Calculated properties

| crystal | symmetry | experiment | functional | average volume per atom [Å^3/atom] |
|---|---|---|---|---|
| tetragonal Li2TiTaAl4 | P4/mmm | - | PBEsol | 15.2 |
| monoclinic Rb5K2Ag8V5O20 | C2 | - | r2SCAN+rVV10 | 16.0 |
| Cu11Hg6BeAlSn5Te24 | P1 | - | HSE06 | 30.2 |
| triclinic KAg23Ni7InF48 | P1 | - | r2SCAN+U | 13.6 |
| YCuTh2O5S | P4/nmm | - | r2SCAN | 14.9 |
| rhombohedral Cs2ZrTe3O12 | R-3m | - | r2SCAN | 15.4 |
| calcium ferrite (CaFe2O4) | - | - | r2SCAN+U | 10.7 |
| tetragonal K2NiO2 | I4/mmm | volume = 20.06 Å³/atom (diffraction) | r2SCAN+U | 19.7 |